Calculated properties

Li3NiCoMnO6 (space group C2) | PBE+D3 | unit-cell edge length a 4.943 Å | b-axis length 8.585 Å | cell parameter along the c axis 4.974 Å | unit-cell angle β 109.47 degrees
B2 ScIr (space group Pm-3m) | r²SCAN+rVV10 | unit-cell edge length a 3.202 Å; vs observed: a = 3.205 Å (CsCl type)
orthorhombic samarium aluminate | DFT (LDA) | unit-cell edge length a 5.230 Å | b-axis length 7.382 Å | cell parameter along the c axis 5.227 Å; vs observed: a = 5.29, b = 7.474, c = 5.291 Å (diffraction, on the paper's own axes)
Cr7C3 (space group Pnma) | DFT-PBEsol | unit-cell edge length a 4.446 Å | b-axis length 6.844 Å | cell parameter along the c axis 11.946 Å; vs observed: a = 4.526, b = 7.01, c = 12.142 Å (diffraction, on the paper's own axes)
euclase (BeAlSiO5H) | r²SCAN+rVV10 | unit-cell edge length a 4.622 Å | b-axis length 14.281 Å | cell parameter along the c axis 4.769 Å | unit-cell angle β 100.22 degrees; vs observed: c = 4.633 Å (euclase, monoclinic, single crystal, 300 K, P21/a setting, single-crystal XRD, on the paper's own axes)
HgF (space group I4/mmm) | BLYP | unit-cell edge length a 4.028 Å | cell parameter along the c axis 10.947 Å; vs observed: a = 3.66, c = 10.9 Å (calomel type (D3_1))
NiTa2O6 (space group P42/mnm) | r²SCANh | unit-cell edge length a 4.716 Å | cell parameter along the c axis 9.086 Å; vs observed: a = 4.7, c = 9.1 Å (trirutile)
cubic Laves phase Ir2Lu | DFT-PBE | unit-cell edge length a 7.520 Å; vs observed: a = 7.46 Å (diffraction)
rock-salt rubidium chloride (space group Fm-3m, cubic) | DFT-HSE06 | unit-cell edge length a 6.660 Å; vs observed: a = 6.581 Å (NaCl structure, 300 K)
antifluorite Na2S (space group Fm-3m) | HSE06+D3 | unit-cell edge length a 6.359 Å; vs observed: a = 6.53 Å (fluorite, X-ray diffraction)
Cs2MgSn3Se8 (space group P212121) | optB86b-vdW | unit-cell edge length a 7.918 Å | b-axis length 12.600 Å | cell parameter along the c axis 18.582 Å; vs observed: a = 7.905, b = 12.766, c = 18.474 Å (293 K, diffraction, on the paper's own axes)
RbSb (space group P2_12_12_1, orthorhombic) | DFT-HSE06 | unit-cell edge length a 7.257 Å | b-axis length 7.496 Å | cell parameter along the c axis 12.903 Å; vs observed: a = 7.315, b = 7.197, c = 12.815 Å (on the paper's own axes)
TiBr2 (titanium dibromide) (space group P-3m1, trigonal) | PBE0 | unit-cell edge length a 3.892 Å | cell parameter along the c axis 7.130 Å; vs observed: a = 3.629, c = 6.492 Å (CdI2 type)
TmPO4 (thulium phosphate) (space group I4_1/amd, tetragonal) | SCAN | unit-cell edge length a 6.774 Å | cell parameter along the c axis 5.932 Å; vs observed: a = 6.829, c = 5.98 Å (diffraction)
phenakite-type FLiBe | HSE06+D3 | unit-cell edge length a 13.169 Å | cell parameter along the c axis 8.827 Å; vs observed: a = 13.29, c = 8.91 Å (diffraction)
strontiofluorite (strontium fluoride) | DFT-HSE06 | unit-cell edge length a 5.811 Å; vs observed: a = 5.8 Å (300 K)
A15 PbNb3 | DFT (LDA) | unit-cell edge length a 5.268 Å; vs observed: a = 5.27 Å (diffraction)
GaBr3 (space group P21/c) | vdW-DF-cx | unit-cell edge length a 8.894 Å | b-axis length 5.601 Å | cell parameter along the c axis 10.984 Å | unit-cell angle β 107.69 degrees
KSb5S8 (space group Pc, monoclinic) | DFT (LDA) | unit-cell edge length a 8.002 Å | b-axis length 19.038 Å | cell parameter along the c axis 11.618 Å | unit-cell angle β 131.08 degrees
CeCo3B2 (space group P6/mmm) | r²SCAN0 | unit-cell edge length a 5.313 Å | cell parameter along the c axis 2.948 Å; vs observed: a = 5.057 Å (298 K)
delafossite cuprous chromite | HSEsol | unit-cell edge length a 2.945 Å | cell parameter along the c axis 16.924 Å; vs observed: a = 2.973, c = 17.1 Å (diffraction)
1T-CrTe2 (space group P-3m1) | SCAN | unit-cell edge length a 3.828 Å | cell parameter along the c axis 6.217 Å; vs observed: a = 3.782, c = 6.02 Å (single crystal, 120 K, single-crystal X-ray diffraction)
bixbyite indium oxide (space group Ia-3, cubic) | rev-vdW-DF2 | unit-cell edge length a 10.222 Å; vs observed: a = 10.117 Å (bixbyite)
D023 hafnium trialuminide | DFT-PBE | unit-cell edge length a 4.002 Å | cell parameter along the c axis 17.194 Å; vs observed: a = 3.988, c = 17.14 Å (powder X-ray diffraction)